DFT results

At the PET-OMat-S+D3(BJ) (machine-learned potential) level, wurtzite magnesium selenide shows a mean phonon thermal conductivity κph at a temperature of 300 K of 16.34 W/m-K, a κ_lat ⊥ c at 300 K of 15.30 W/m-K, a c-axis κ_lat at 300 K of 18.42 W/m-K and an isotopically pure lattice thermal conductivity κ_pure at 300 K, averaged over x, y and z of 17.43 W/m-K.
According to GGA-PBEsol, L12 AuCu3 (space group Pm-3m) has a near-Fermi-level density of states (DOS, window half-width ≈ 0.2 eV) of 0.281 states/eV per atom, a shear modulus (VRH average) of 57.07 GPa, a modulus of elasticity (Hill average) of 154.4 GPa, a C11 of 219.5 GPa, a C12 of 152.7 GPa and a C44 of 81.69 GPa. When it is measured, the C11 is 190.7 GPa (fcc, single crystal, ordered), the C12 is 138.3 GPa (single crystal) and the C44 is 68 GPa (L1_2, single crystal, 298 K). When AuCu3 (fcc, Fm-3m) is measured, the Young's modulus is 114.74 GPa (polycrystal).
According to PET-OMAD-S (machine-learned potential), tetragonal Ti2WAl5 intermetallic (space group P4/mmm) (remark: without LO-TO splitting) has a maximum zone-center phonon frequency (no LO-TO splitting) of 339 cm^-1.
According to GW (G0W0@PBE), galena (lead sulphide) (initially in the B1 phase) has a theoretical Eg of 0.53 eV. Experimentally, it has a band gap of 0.4 eV (298 K).
At the r2SCAN meta-GGA level, trigonal AlIrAgCu intermetallic (space group P3m1) (remark: without LO-TO splitting) shows a maximum zone-center phonon frequency (no LO-TO splitting) of 383 cm^-1.
At the PBE+D3 level, 2H-tin(IV) sulfide (biaxial ε∥ = -2%, (0001) plane) shows an atomic volume of 22.8 Å^3/atom.
At the GGA-PBEsol level, rock-salt calcium monoselenide shows a shear modulus (VRH average) of 34.66 GPa, a modulus of elasticity (Hill average) of 85.09 GPa, a C11 of 118.3 GPa, a C12 of 18.92 GPa, a C44 of 27.15 GPa and an ω_max(Γ) of the simulation cell of 198.3 cm^-1.
According to GGA-PBE, rock-salt lead(II) telluride (space group Fm-3m) has a bulk elastic modulus of 39 GPa. When PbTe (Fm-3m) is measured, the bulk modulus is 39.8 GPa.
According to GFN1-xTB (tight binding), zinc-blende indium(III) phosphide (space group F-43m) (at 3 gigapascals) has an atomic volume of 25.6 Å^3/atom. As measured, InP (F-43m) at ambient pressure has a volume of 25.27 Å³/atom (diffraction).
According to PET-OMAD-S (machine-learned potential), orthorhombic GeSi2Sn (space group Pmm2) (biaxial ε∥ = +2.25%, (001) plane) has a strain energy of 7.287 meV atom⁻¹ and an average in-plane stress (σxx + σyy)/2 (tensile > 0) of 2.138 GPa.
At the rev-vdW-DF2 level, rhombohedral In2SSe (space group R3m) shows an effective mass of electrons of 0.10 m_e.
At the PBE+D3(BJ) level, hexagonal AgSn3 intermetallic (space group P-6m2) shows a near-Fermi-level density of states (DOS, window half-width ≈ 0.2 eV) of 0.454 states/eV per atom.
At the GGA-PBEsol level, B3 beryllium telluride shows a bulk elastic modulus of 61 GPa. In the lab, BeTe (F-43m) shows a bulk modulus of 66.8 GPa (zinc blende (B3), powder, 300 K).
According to r2SCAN meta-GGA, tetragonal Ba3Sr5 intermetallic (space group I4/mmm) has an enthalpy of formation of 0.01 eV/atom.
At the GGA-PBEsol level, BN (space group F-43m) (at 4 GPa) (remark: without LO-TO splitting) shows a maximum zone-center phonon frequency (no LO-TO splitting) of 1062 cm^-1. In experiments on BN (zinc blende (cubic), F-43m) at ambient pressure, the highest zone-centre phonon is 1056 cm⁻¹ (Raman scattering).
At the r2SCAN meta-GGA level, cubic BAs (space group F-43m) (-3% biaxial strain in the (001) plane) shows an atomic volume of 13.1 Å^3/atom. Experimentally, unstrained BAs (F-43m) has a volume of 13.63 Å³/atom (diffraction).